HSE12 gives KLi2Sb (R-3m) (remark: without LO-TO splitting) a highest optical phonon frequency at Γ of 380 cm^-1. DFT (r2SCAN) gives In2NSb (P3m1) (remark: without LO-TO splitting) a highest optical phonon frequency at Γ of 610 cm^-1. DFT (r2SCAN) gives AlLaGe (P-6m2, #187) (remark: without LO-TO splitting) a highest optical phonon frequency at Γ of 353 cm^-1. Measurements on AlLaGe (body-centred tetragonal, I41md) find a highest zone-centre phonon of 353 cm⁻¹ (single crystal, 300 K, polarised Raman). DFT (LDA) predicts that AgCsSe (P4/nmm, #129) (remark: without LO-TO splitting) has a highest optical phonon frequency at Γ of 146 cm^-1. DFT (r2SCAN) gives IrCsO2 (P-3m1, #164) (remark: without LO-TO splitting) a highest optical phonon frequency at Γ of 486 cm^-1. hybrid DFT (HSE06) gives EuAg2Zn2 (I4/mmm) (on the lattice of CaAg2Zn2) (remark: without LO-TO splitting) a highest optical phonon frequency at Γ of 191 cm^-1. PET-OMat-S (machine-learned potential) predicts that Al2BaS4 (I422, #97) (remark: without LO-TO splitting) has a highest optical phonon frequency at Γ of 498 cm^-1. PET-OMAD-S (machine-learned potential) gives Au5Ir2 (C2/m, #12) (remark: without LO-TO splitting) a highest optical phonon frequency at Γ of 166 cm^-1. DFT-PBEsol gives SiGe5 (P63mc) (remark: without LO-TO splitting) a highest optical phonon frequency at Γ of 384 cm^-1. rVV10 predicts that orthorhombic Sb2Se3 (Pnma, #62) (-2% [001] uniaxial strain) (remark: without LO-TO splitting) has a highest optical phonon frequency at Γ of 204 cm^-1. Experiment gives unstrained Sb2Se3 (orthorhombic Pbnm, Pnma) a highest zone-centre phonon of 213.3 cm⁻¹ (single crystal, Raman spectroscopy). DFT (r2SCAN) gives OsAsSb (Pmn2_1, #31) (remark: without LO-TO splitting) a highest optical phonon frequency at Γ of 286 cm^-1. DFT-PBEsol predicts that Na6OTe2 (Fm-3m) (remark: without LO-TO splitting) has a highest optical phonon frequency at Γ of 423 cm^-1. DFT (r2SCAN) predicts that CuBeAs (R-3m, #166) (remark: without LO-TO splitting) has a highest optical phonon frequency at Γ of 413 cm^-1. DFT (r2SCAN) predicts that ScLu3S8 (P1, #1) (lattice fixed to that of YLu3S8) (remark: without LO-TO splitting) has a highest optical phonon frequency at Γ of 510 cm^-1. DFT-PBEsol predicts that CuPt4Cd3 (I4/mmm, #139) (remark: without LO-TO splitting) has a highest optical phonon frequency at Γ of 199 cm^-1. DFT (r2SCAN) predicts that AlGa3As3Sb (R3m, #160) (remark: without LO-TO splitting) has a highest optical phonon frequency at Γ of 341 cm^-1.